Task: estimate the PET-OMat-S (machine-learned potential) result for Ga2Cu3Pt2 [R3m, #160] (+1.5% [0001] uniaxial strain).
Answer: energy relative to the unstrained cell 1.681 meV/atom and uniaxial stress, positive in tension 2.539 GPa

Task: estimate the GGA-PBEsol result for K2Na4I5Cl [C2/m, #12].
Answer: hole mass (harmonic mean over directions) 0.899 m_e

Q: What does GGA-PBEsol give for HfSi4C4Sn [Cm, #8] ((001) in-plane biaxial strain of -1.5%)?
A: The volume is 13.4 Å³/atom.

Task: estimate the HSE06 hybrid DFT result for B2PSb [R3m, #160].
Answer: volume 14.7 Å³/atom

Task: estimate the GGA-PBEsol result for Pt12CuMnTa2 [I4/mmm, #139] ((001) in-plane biaxial strain of -0.5%).
Answer: lattice constant a 5.517 Å, lattice constant c 15.58 Å, density 19.75 g/cm³, mean distance to the nearest neighbour 2.741 Å, shortest distance from Cu to its first shell of neighbours 2.759 Å and longest distance from Cu to its first shell of neighbours 2.759 Å

Q: What does HSE06 hybrid DFT give for Al4In2P5Sb [P3m1, #156] ((10-10) in-plane biaxial strain of +1%)?
A: The volume is 23.8 Å³/atom.

Q: What does r2SCAN+rVV10 give for WNbTaHfSi2 [Amm2, #38] (remark: doubtful: it includes the strain energy of another functional's geometry)?
A: The formation energy is -0.54 eV/atom.

Q: What does BLYP give for ZnMnLa2As2Se2 [P-4m2, #115] (remark: not the ground state)?
A: The net magnetic moment is 0.00 μB/atom.

Task: estimate the r2SCAN meta-GGA result for AgRu5W4 [C2/m, #12].
Answer: calculated band gap 0.00 eV

Task: estimate the N12-SX result for YZnAl [P63/mmc] (remark: doubtful: the average over energy may be far from the value at the Fermi level itself, and can even change the other way).
Answer: density of states within about 0.2 eV of the Fermi level 0.409 states/eV per atom

Q: What does r2SCAN meta-GGA give for Al3Co2W3 [P-62m, #189]?
A: The volume is 14.3 Å³/atom.

Q: What does DFT-LDA give for A15 Cr3Ge (ε = +1% along [111], all other strain components zero)?
A: The density of states within about 0.2 eV of the Fermi level is 0.761 states/eV per atom.

Q: What does r2SCAN meta-GGA give for CoMoTa [P3m1, #156]?
A: The volume is 15.2 Å³/atom.

Q: What does HSE06+D3(BJ) give for C4H5N3O5 [P-1, #2] (remark: doubtful)?
A: The hole mass (harmonic mean over directions) is 3.844 m_e.

Task: estimate the GGA-PBEsol result for ordered Sn0.5Ge0.4375Si0.0625 [P3m1, #156] ((11-20) in-plane biaxial strain of +0.5%).
Answer: volume 28.6 Å³/atom

Task: estimate the GFN1-xTB (tight binding) result for InB3P4 [P3m1] (remark: without LO-TO splitting).
Answer: highest zone-center phonon frequency 783 cm-1

Task: estimate the r2SCAN meta-GGA result for V2CrFe9 [P4/mmm] (remark: doubtful).
Answer: net magnetic moment 1.12 μB/atom

Task: estimate the DSH result for SnMg2SiN4 [I-42m, #121] (ε = +1% along [001], all other strain components zero).
Answer: calculated band gap 3.18 eV

As measured, unstrained BeO (P63mc) has a band gap of 10.6 eV.
Q: What does GGA-PBEsol give for wurtzite beryllia (ε = -3.6% along [1-100], all other strain components zero)?
A: The calculated band gap is 7.68 eV.

Experiment gives AlTi2C (P63/mmc) a bulk modulus of 139.6 GPa (300 K, resonant ultrasound spectroscopy).
Q: What does PET-OMat-S (machine-learned potential) give for AlTi2C MAX phase [P6_3/mmc, #194]?
A: The bulk modulus is 135 GPa.

Task: estimate the GGA-PBEsol result for SnAg2MgS4 [I-42m, #121].
Answer: hole mass (harmonic mean over directions) 0.277 m_e

Experimentally, CH7N7O4 (Pc) has a = 3.599 Å (single crystal, 293 K, single-crystal X-ray diffraction, on the paper's own axes).
Task: estimate the r2SCAN+D3(BJ) result for CH7N7O4 [Pc, #7] ((001) in-plane biaxial strain of -1%).
Answer: lattice constant a 3.354 Å, lattice constant b 7.207 Å, lattice constant c 13.96 Å, density 1.788 g/cm³, mean distance to the nearest neighbour 1.116 Å and shortest distance from O to its first shell of neighbours 1.222 Å

Task: estimate the r2SCAN+rVV10 result for Sn6BiAs [R3m].
Answer: density of states within about 0.2 eV of the Fermi level 0.407 states/eV per atom

Q: What does WC give for Ca2CrO4 [I4/mmm]?
A: The net magnetic moment is 0.28 μB/atom.